[r2SCAN+U] potassium manganese chloride K2MnCl6 (space group Fm-3m, No. 225): V/N = 25.4 Å3/atom; vs measured: volume = 24.92 Å³/atom (diffraction)
[r2SCAN+rVV10] La3PS2 (space group P-3m1): V/N = 26.0 Å3/atom
[r²SCAN] Sc8CAs3Te4 (space group R-3m): V/N = 21.8 Å3/atom
[r²SCAN] molybdenum iron arsenide MoFeAs2 (space group Pmc2_1, No. 26): V/N = 15.4 Å3/atom